## As2Sb2SeTe5 (#6), freestanding sheet, 2 layers
PBE+D3(BJ) results
mean distance to the closest neighbouring atom: 2.849 Å
distance between the outermost atomic planes: 16.91 Å
average layer spacing d_avg: 9.728 Å

## BaCaF2Cl2 (#74)
PBE+D4 results
remark: doubtful: it includes the strain energy of another functional's geometry
E_f: -3.32 eV per atom

## chalcopyrite ZnSiP2(1 1 0) surface, 17.2 Å film
DFT-PBE results
mean distance to the closest neighbouring atom: 2.277 Å
distance between the top and bottom atomic planes of the slab: 16.11 Å
minimum interatomic distance: 2.153 Å

## BiSbTe3, freestanding sheet
DFT-PBE results
lattice parameter a: 4.370 Å
distance between the outermost atomic planes: 7.497 Å

## HfGeO4(1 0 0) surface (#65), 6.5 Å film
HSE06@PBE results
CBM depth below vacuum: 5.95 eV

## ordered CdSe0.5S0.5(1 0 0) surface (#31), 6.4 Å film
RPBE results
remark: doubtful: it includes the strain energy of another functional's geometry
surface energy per unit area: 0.24 J/m2

## Na4CuPdF8 (#2)
DFT-PBEsol results
volume per atom: 12.8 Å^3/atom

## zinc blende ZnSe(1 1 0) surface, 10.0 Å film
BLYP+D3(BJ) results
CBM depth below vacuum: 3.63 eV
experiment: electron affinity = 4.12 eV ((110) face, photoemission ionisation energy minus band gap)

## TaMoSSe3 (#156), Cl at the Se position (site 1 of 3), under +1% of biaxial strain in the (0001) plane, 8.33% Cl
DFT (LDA) results
average DOS within approximately ±0.4 eV of the Fermi level: 0.275 states/eV per atom

## BiScInSbTe6, freestanding sheet
PW91 results
remark: doubtful: it includes the strain energy of another functional's geometry
E_mix (reference: BiIn2SbTe6 and BiSc2SbTe6 sheets of the same type): 2.954 meV per atom

## ZrWC2(11-20) surface (#187), 7.6 Å film
DFT-PBEsol results
surface energy per unit area: 2.71 J/m2

## Hf2Ta3C5(1 1 0) surface (#139), 4.5 Å film
DFT-PBE results
average DOS within approximately ±0.2 eV of the Fermi level: 0.368 states/eV per atom

## RuNiAl2(1 1 0) surface (#123), 4.2 Å film
DFT (r2SCAN) results
workfunction: 4.84 eV

## 4H-SiC(10-10) surface, 8.0 Å film, hydrogen-capped
DFT (LDA) results
CBM depth below vacuum: 2.45 eV

## theta-TaN (P-6m2), (11-20) surface, 5.9 Å film
PET-OMAD-S (machine-learned potential) results
surface energy per unit area: 3.03 J/m2

## TiMo2(0 1 0) surface (#69), 6.9 Å film
PET-OMAD-S (machine-learned potential) results
surface energy per unit area: 2.59 J/m2

## Ta5V (#10)
DFT (LDA) results
average DOS within approximately ±0.4 eV of the Fermi level: 1.365 states/eV per atom

## PbSnO2 (P4mm), sheet, 1 layer
rev-vdW-DF2 results
energy of cleavage: 0.44 J/m2

## TaSi2, (0001)-oriented film, about 11 Å thick, with Nb for the outermost Ta
DFT-PBE results
mean distance to the closest neighbouring atom: 2.585 Å
distance between the outermost atomic planes: 8.911 Å
distance from a substituent to the closest unsubstituted atom of the slab: 2.549 Å

## rhombohedral BN
DFT (LDA) results
volume per atom: 8.4 Å^3/atom
experiment: BN (F-43m): volume = 5.91 Å³/atom (diffraction)

## ordered In0.25Sc0.75N (#25), neutral N monovacancy (site 3 of 4), 32-atom cell
HSE06+D3(BJ)-ATM results
calculated largest Eg near the Fermi energy: 1.310 eV
calculated energy separation between the highest filled and lowest empty states: 0.000 eV

## ordered Sc0.75Al0.25N (#215)
DFT (LDA) results
calculated bandgap: 2.51 eV

## TiSSe (#186), freestanding sheet, 1 layer
DFT (LDA) results
remark: doubtful: it includes the strain energy of another functional's geometry
E_f: -1.25 eV per atom

## Li15Si4 (#220), neutral Li monovacancy (12-fold site), 38-atom cell, Li-rich
PET-OMAD-S (machine-learned potential) results
energy of formation: 1.35 eV

## Ga2AlAs3 (Imm2), (100) surface, 6.0 Å film
PET-OMat-S (machine-learned potential) results
surface energy per unit area: 0.64 J/m2

## NbFeSb(1 1 0) surface (#216), 4.2 Å film
DFT (r2SCAN) results
CBM depth below vacuum: 4.09 eV

## FeS (P4/nmm)
vdW-DF-cx results
average DOS within approximately ±0.4 eV of the Fermi level: 0.588 states/eV per atom

## B1 NaCl(0 0 1) surface, 5.6 Å film
DFT (r2SCAN) results
distance between the top and bottom atomic planes of the slab: 2.914 Å

## AuGa2, (111)-oriented film, about 14 Å thick, with In for the outermost Ga
DFT-PBE results
average DOS within approximately ±0.2 eV of the Fermi level: 0.396 states/eV per atom

## 6R-TaS2 (R3m), sheet, 2 layers
PBE+D3(BJ) results
energy of cleavage: 0.64 J/m2

## Ta2NbCo9 (P-3m1), (0001) surface, 18.9 Å film
DFT-PBEsol results
remark: doubtful: it includes the strain energy of another functional's geometry
surface energy per unit area: 3.38 J/m2

## Mo3ReS7Te (#156), neutral Re on the Mo site (site 1 of 3), 36-atom cell
r2SCAN+rVV10 results
average DOS within approximately ±0.4 eV of the Fermi level: 0.360 states/eV per atom